Simulation summary

* orthorhombic AuGa(100) surface [Pnma], t_film = 9.3 Å: DFT-PBE density of states within about 0.2 eV of the Fermi level 0.381 states/eV per atom
* Bi2O2Se [I4/mmm]: HSE06@PBE computed band gap 1.20 eV
* B1 GdN(001) surface, t_film = 10.0 Å: DFT-PBE surface energy 0.86 J/m²
* cubic CoFeTi2 [Fm-3m]: PET-OMat-S (machine-learned potential) volume 13.1 Å³ per atom
* monoclinic Al5Zn2 [C2/m], neutral Zn self-interstitial (Zn(i)), 35 atoms/cell: rSCAN density of states within about 0.4 eV of the Fermi level 0.340 states/eV per atom
* orthorhombic GaInP2(100) surface [Pmn21], t_film = 8.1 Å: HSE06@PBE electron affinity 3.47 eV
* trigonal NiTe2Zn(10-10) surface [P-3m1], t_film = 11.0 Å: DFT-PBEsol surface energy 0.40 J/m²
* monoclinic GeN8Si5 [Pm]: DFT-HSE06 (remark: doubtful: it includes the strain energy of another functional's geometry) energy of mixing from Si3N4 and Ge3N4 in the P63/m structure 10.83 meV/atom
* alpha-AgAlO2: SevenNet-l3i5 (machine-learned potential) volume 11.4 Å³ per atom; vs measured: AgAlO2 (P63/mmc): volume = 11.09 Å³/atom (diffraction)
* trigonal AlC2Ta2Ti [P3m1]: DFT-PBEsol lattice constant a 3.084 Å, lattice constant c 18.71 Å
* orthorhombic Ge2Mg6Si(001) surface [Immm], t_film = 20.2 Å: DFT-PBE (remark: doubtful: it includes the strain energy of another functional's geometry) surface energy 0.86 J/m²
* B6C3SSe2, sheet: r2SCAN+rVV10 (remark: doubtful) electron affinity 3.39 eV
* SnPb3Ge4 [Amm2]: DFT (LDA) density of states within about 0.4 eV of the Fermi level 0.148 states/eV per atom, highest zone-centre vibration of the computed cell 219.2 cm⁻¹
* rhombohedral InNaO2 [R-3m], Pb substitutional on Na (Pb(Na)), 25% Pb-doped: DFT-PBEsol lattice constant a 3.310 Å, lattice constant c 17.01 Å, mean distance from the doped site to its 6 nearest neighbours 2.549 Å, change in volume per atom 8.358 %
* rhombohedral NaO3Ta [R-3]: PW91 volume 13.3 Å³ per atom; vs measured: NaO3Ta (Pnma): volume = 12.54 Å³/atom (diffraction)
* η2-AlCu(100) surface, t_film = 18.9 Å: DFT-PBE surface energy 1.32 J/m²
* sulvanite Cu3NbSe4: DFT-PBE volume 23.4 Å³ per atom
* monoclinic O8ScTa2Y [P2], neutral O vacancy defect (Vac(O)) (next to 1 Sc, 1 Ta and 1 Y), 24 atoms/cell: DFT-r2SCAN mean outward shift of the defect site's first shell of neighbours -0.030 Å, largest shift of a host atom 0.139 Å
* rhombohedral AlAsBiGa(11-20) surface [R3m], t_film = 6.3 Å: DFT (LDA) surface energy 0.57 J/m²
* tetragonal As2Ga3P(100) surface [I-4m2], t_film = 5.9 Å: PBEsol+D3 ionization energy 5.07 eV
* rhombohedral BiSbTe3 [R3m], sheet, 1-layer-thick film: PBE+D3(BJ) cleavage energy 0.47 J/m²
* WMoO6 [P4mm], Ta substituting for W, 1 in 4: DFT-PBE (remark: doubtful) net spin moment of the cell 0.132 μB, largest spin moment on one atom 0.010 μB
* Ge3Si2C [Imm2], neutral Ge vacancy (next to 4 Si), 30-atom cell: DFT-PBE density of states within about 0.4 eV of the Fermi level 0.093 states/eV per atom
* CrSi2-type Ge2Nb: DFT-PBEsol volume 15.8 Å³ per atom